{"compound": "chalcopyrite MgSnAs2", "method": "PET-OMat-S (machine-learned potential)", "atomic volume [Å3/atom]": 28.6}
{"compound": "cubic ordered Sc0.75Al0.25N", "space_group": "#221", "system": "under biaxial strain of +4.5% in the (001) plane", "method": "rMS-RPBEl", "atomic volume [Å3/atom]": 11.8}
{"compound": "monoclinic CaAsH", "space_group": "#11", "method": "rSCAN", "atomic volume [Å3/atom]": 19.1}
{"compound": "D022 TaAl3", "system": "under biaxial strain of -1% in the (001) plane", "method": "HISS+SOC", "atomic volume [Å3/atom]": 15.3, "observed": "unstrained TaAl3 (I4/mmm): volume = 15.75 Å³/atom (293 K, diffraction)"}
{"compound": "tetragonal Mo4Ru", "space_group": "#87", "method": "r2SCAN+SOC", "atomic volume [Å3/atom]": 15.3}
{"compound": "cubic Y6Al2O", "space_group": "#225", "method": "optB88-vdW", "atomic volume [Å3/atom]": 24.0}
{"compound": "tetragonal CaMg3Sc2Ag6", "space_group": "#107", "method": "PBEsol", "atomic volume [Å3/atom]": 19.4}
{"compound": "cubic Li12Bi3Sb", "space_group": "#221", "method": "LDA", "atomic volume [Å3/atom]": 17.4}